DFT results

WZnBa<sub>2</sub>O<sub>6</sub> (Fm-3m), +2.4% biaxial strain parallel to (110)
functional: r²SCAN+SOC
calculated E<sub>g</sub>: 3.32 eV

BeO<sub>2</sub> (Pa-3)
functional: PBEsol
calculated E<sub>g</sub>: 3.97 eV

Ga<sub>2</sub>Cu<sub>2</sub>Ba (I4/mmm)
functional: LDA
calculated E<sub>g</sub>: 0.00 eV

MoTi<sub>3</sub>Ge<sub>2</sub> (P4/mmm)
functional: HISS
calculated E<sub>g</sub>: 0.00 eV

KPN2 (#227), lattice fixed to that of RbPN2
functional: PBEsol0
calculated E<sub>g</sub>: 4.33 eV

Pt<sub>3</sub>SrO<sub>6</sub> (Cmmm)
functional: HSE06
calculated E<sub>g</sub>: 0.88 eV

Al<sub>2</sub>CO (I-42d)
functional: mTASK
calculated E<sub>g</sub>: 2.92 eV

GaCdZr<sub>4</sub> (I422), uniaxial [110] strain of +1%
functional: rev-vdW-DF2
calculated E<sub>g</sub>: 0.00 eV

VW<sub>3</sub>GeSi<sub>7</sub> (P4mm)
functional: PBEsol
calculated E<sub>g</sub>: 0.00 eV

InLi<sub>2</sub>Cl<sub>3</sub> (Immm)
functional: PBEsol
calculated E<sub>g</sub>: 2.61 eV

ZnGaInO<sub>4</sub> (R3m), +2% strain along the [0001] axis, no transverse cell relaxation
functional: LDA
calculated E<sub>g</sub>: 1.11 eV
experimental value: unstrained ZnGaInO4 (phase not stated): band gap = 3.4 eV

CsH<sub>2</sub>P (Amm2)
functional: HSE06
calculated E<sub>g</sub>: 2.65 eV

AlPSiS (P3m1)
functional: PBEsol+D3
calculated E<sub>g</sub>: 0.87 eV

Al<sub>2</sub>Ga<sub>2</sub>InAs<sub>5</sub> (I-4m2)
functional: PBEsol0
calculated E<sub>g</sub>: 2.13 eV

B<sub>3</sub>N<sub>2</sub>As (I-4m2)
functional: TASK
calculated E<sub>g</sub>: 1.41 eV

Ga<sub>2</sub>MgO<sub>4</sub> (Cmcm), fixed MgAl<sub>2</sub>O<sub>4</sub> cell
functional: HSE06
calculated E<sub>g</sub>: 5.82 eV

Sr2IrCd (Cm), +2.25% biaxial strain in the (001) plane, other dimensions held
functional: HSE06
calculated E<sub>g</sub>: 0.00 eV

GaB<sub>3</sub>PAs<sub>3</sub> (Cm)
functional: vdW-DF3-opt1
calculated E<sub>g</sub>: 0.29 eV

Sn<sub>5</sub>S<sub>2</sub>Se<sub>3</sub> (I4/mmm), fixed Pb<sub>5</sub>S<sub>2</sub>Se<sub>3</sub> cell
functional: HSE06
calculated E<sub>g</sub>: 0.26 eV

Cd5SSeTe3 (R3m), +0.8% uniaxial strain along [0001]
functional: PBEsol
remark: doubtful: the gap is so narrow that the bands may be crossed or inverted
calculated E<sub>g</sub>: 0.08 eV

Al<sub>2</sub>PtBa (R-3m)
functional: LDA
calculated E<sub>g</sub>: 0.00 eV

YB2C2 (I4/mcm)
functional: HSE06
calculated E<sub>g</sub>: 0.00 eV
experimental value: YB2C2 (P4/mbm): band gap = 0 eV (a metal, no gap)

Bi<sub>2</sub>Na<sub>3</sub>SbTe<sub>6</sub> (C2/m)
functional: PBE0
calculated E<sub>g</sub>: 1.91 eV

GdNaSe<sub>2</sub> (R-3m), -2.4% biaxial strain parallel to (0001)
functional: HSE06+SOC
remark: doubtful: the k-points may have missed a band edge, or a crossing of bands
calculated E<sub>g</sub>: 2.05 eV